Calculated properties

Calculations on the (001) surface of ZnGeO3 (Pnma) (5.0 Å film) with LDA (remark: doubtful: it includes the strain energy of another functional's geometry) yield a specific surface energy of 1.6 J m-2. With WC, we obtain for Ta₂W(001) (I4/mmm, no. 139) (14.6 Å thin film) an average DOS within approximately ±0.2 eV of the Fermi level of 0.843 states/eV per atom. With sX-LDA, we obtain for the (11-20) surface of AcTlSe2 (R-3m) (4.5 Å film) an electron affinity χ of 2.6 eV. Calculations on a substitutional copper impurity at the nickel site in V₇Ni (I4/mmm, no. 139) (1 out of 4) with r2SCAN yield a substitution energy E_sub of 0.8 eV. With PBEsol, we obtain for Ni₅Ga₆ (C2/m, no. 12) (remark: doubtful: it relaxed to a cell whose proportions differ from the given one's by over 8%) an average DOS within approximately ±0.4 eV of the Fermi level of 0.419 states/eV per atom. With PBEsol, we obtain for a substitutional iron impurity at the nickel site in TiCoNi₂ (P4/mmm, no. 123) (1 out of 16) a lattice constant a of 3.509 angstrom, a unit-cell parameter c of 3.640 angstrom, an average distance from the dopant site to its 12 nearest neighbors of 2.515 angstrom and a change in average atomic volume of 0.256 %. Calculations on a substitutional platinum impurity at the tin site in full-Heusler MnCo₂Sn (1 out of 8) with r2SCAN+rVV10 yield an average DOS within approximately ±0.4 eV of the Fermi level of 0.466 states/eV per atom, a spin polarisation in the vicinity of the Fermi level of 0.25 %, a total spin magnetic moment of the cell of 46.07 Bohr magnetons and a largest on-site spin moment of 3.499 Bohr magnetons. With PET-OMat-S (machine-learned potential), we obtain for EuAl2Ge2 (P-3m1) a V/N of 22 Å^3/atom. Experimentally, it has a volume of 22.51 Å³/atom (293 K, diffraction). With r2SCAN+D3(BJ)-ATM, we obtain for a neutral phosphorus vacancy (4-fold site) in SrP₄ (P2₁/c, no. 14) (simulation box of 30 atoms) a total spin magnetic moment of the cell of 1 Bohr magnetons and a largest on-site spin moment of 0.236 Bohr magnetons. Calculations on a substitutional cerium impurity at the zirconium site in AlB2-type zirconium boride (1 out of 8) with LDA yield an average DOS within approximately ±0.4 eV of the Fermi level of 0.286 states/eV per atom. Calculations on the (100) surface of MgCd2Hg2Se5 (I-4m2) (4.3 Å film) with PBEsol yield a VBM depth below vacuum of 5.5 eV. Calculations on a substitutional iridium impurity at the tin site in dicalcium stannate (Ca₂SnO₄) (Pbam, no. 55) (1 out of 4) with PBEsol yield a total spin magnetic moment of the cell of 1 Bohr magnetons and a largest on-site spin moment of 0.524 Bohr magnetons. Calculations on a two-dimensional structure of Nb₃TeCl₇ (P3̄m1, no. 164) (1 monolayer) with vdW-DF2 (remark: doubtful) yield a VBM depth below vacuum of 5.8 eV. Calculations on LaNiCu₂ (P6₃/mmc, no. 194) with HSE06 (remark: doubtful: it includes the strain energy of another functional's geometry) yield a formation energy of -0.1 eV per atom. Calculations on a substitutional cadmium impurity at the vanadium site (12-fold site) in V₃B₂ (P4/mbm, no. 127) (1 out of 18) with LDA yield an average DOS within approximately ±0.4 eV of the Fermi level of 0.442 states/eV per atom. Calculations on KNaZnO₂(001) (C2/c, no. 15) (4.4 Å thin film) with LDA (remark: doubtful: it includes the strain energy of another functional's geometry) yield a specific surface energy of 0.6 J m-2. Calculations on SmRh (Pm-3m) with PBEsol yield an average DOS within approximately ±0.4 eV of the Fermi level of 4.310 states/eV per atom, a spin polarisation in the vicinity of the Fermi level of 87.93 % and a largest on-site spin moment of 5.433 Bohr magnetons. Calculations on a substitutional nickel impurity at the tin site in cassiterite (tin(IV) oxide) (1 out of 8) with r2SCAN yield a substitution energy E_sub of 4.4 eV. Calculations on Hg₄ZnSe₂Te₃ (Imm2, no. 44) with PBEsol yield a lattice constant a of 4.432 angstrom, a b lattice parameter of 4.455 angstrom and a unit-cell parameter c of 31.16 angstrom. Calculations on Mg₃Y₂Au₄(101̄0) (P3̄m1, no. 164) (8.2 Å thin film) with r2SCAN+D3(BJ) (remark: doubtful: the cells may differ in a second way, such as a distortion that only some of them made, so their differences needn't come from the stated change) yield a specific surface energy of 1.3 J m-2. Calculations on Te substituting for Cd in chalcopyrite CdGeAs2 (I-42d) (1 in 8) with AM05 (remark: doubtful: it includes the strain energy of another functional's geometry) yield a substitution energy E_sub of 1.7 eV. Calculations on FrAgF₅(100) (C2/m, no. 12) (4.4 Å thin film) with PBEsol yield an electron work function of 8.2 eV. Calculations on a neutral lanthanum vacancy in LaPt₂Al₃ (P6/mmm, no. 191) (relative to the pure elements, supercell of 36 atoms) with r2SCAN yield an E_form of 4.6 eV. With PBEsol, we obtain for Pb₃SnSe₄(100) (I4/mmm, no. 139) (12.1 Å thin film) a VBM depth below vacuum of 4.2 eV. Calculations on a neutral manganese vacancy (next to 8 Al and 4 Mn) in Mn₄GaAl₃ (Pmmm, no. 47) (simulation box of 32 atoms) with PBEsol yield an average DOS within approximately ±0.4 eV of the Fermi level of 0.602 states/eV per atom, a spin polarisation in the vicinity of the Fermi level of -33.94 %, a total spin magnetic moment of the cell of 34.18 Bohr magnetons and a largest on-site spin moment of 2.399 Bohr magnetons. Calculations on TiVMo₂N₄(112̄0) (P3m1, no. 156) (7.0 Å thin film) with r2SCAN yield a specific surface energy of 2.6 J m-2. With LDA, we obtain for the (110) surface of Sc4ZrRu5 (P4/mmm) (6.8 Å film) an electron work function of 4.1 eV. With r2SCAN, we obtain for YRhPO(100) (P4/nmm, no. 129) (3.9 Å thin film) a specific surface energy of 1.3 J m-2. Calculations on BaCaSn(010) (Pnma, no. 62) (7.9 Å thin film) with r2SCAN yield an electron affinity χ of 2.9 eV. Calculations on a substitutional zinc impurity at the silver site in AgCu₆ (R3̄, no. 148) (1 out of 4) with r2SCAN yield a lattice constant a of 6.832 angstrom, a unit-cell parameter c of 6.321 angstrom, an average distance from the dopant site to its 12 nearest neighbors of 2.569 angstrom and a change in average atomic volume of -1.157 %. With AM05, we obtain for Ti substituting for Ga (site 3 of 6) in Ga6AlP3As4 (Cm) (1 in 18) (remark: doubtful: it includes the strain energy of another functional's geometry) a substitution energy E_sub of 0.8 eV. Calculations on Ba₂MgZn₃Si₄ (P4̄m2, no. 115) with PET-OMAD-S (machine-learned potential) yield a C44 of 50.99 GPa and an isotropic Poisson ratio (VRH) of 0.229.